HgZn7SeTe7 in Pm, -1% uniaxial strain along [001]; r2SCAN; average volume per atom 28.5 Å^3/atom
tantalum monophosphide (TaP) in P6̄m2, hexagonal, ε_biax = +2.4% in the (0001) plane; PBEsol; average volume per atom 16.0 Å^3/atom
hexagonal zinc monosulfide; RPBE+U; average volume per atom 20.2 Å^3/atom [experimental value: volume 19.81 Å³/atom (diffraction)]
RhPtCu2Al8 in C222; MACE-MPA-0 (machine-learned potential); average volume per atom 15.4 Å^3/atom
Hg₂ZnTe₃ in Imm2, orthorhombic; PET-OMat-S (machine-learned potential); average volume per atom 34.3 Å^3/atom
Sr₃Ti₂HfO₉ in P4/mmm, tetragonal, ε_biax = +0.75% in the (001) plane; PET-OMat-S (machine-learned potential); average volume per atom 13.1 Å^3/atom
InCuGa₂O₄ in P6̄m2, hexagonal; MACE-MPA-0 (machine-learned potential); average volume per atom 12.4 Å^3/atom
Ge2Ga2Se5 in P-3m1; rev-vdW-DF2; average volume per atom 22.1 Å^3/atom
Cs₂PdI₆ in I4/mmm, tetragonal, ε_biax = -1% in the (001) plane; WC; average volume per atom 38.4 Å^3/atom
Ga₄NP₂As in R3m, rhombohedral; GFN1-xTB (tight binding); average volume per atom 20.5 Å^3/atom
LuLaRu₆Si₄ in P6/mmm, hexagonal, at 3 GPa; PET-OMAD-S (machine-learned potential); average volume per atom 15.6 Å^3/atom
NiPt in R-3m; PBE; average volume per atom 13.6 Å^3/atom
Cr3Mn3Bi2 in P-6m2; MACE-MPA-0 (machine-learned potential); average volume per atom 16.7 Å^3/atom
SnGe3Te4 in R-3m, +0.8% biaxial strain in the (10-10) plane; PBEsol; average volume per atom 27.3 Å^3/atom
Mg₂GeSiN₄ in Pc, monoclinic, uniaxial [001] strain of +1.5%; SevenNet-l3i5 (machine-learned potential); average volume per atom 11.6 Å^3/atom
Ge2In2STe4 in Cm; PBEsol; average volume per atom 27.2 Å^3/atom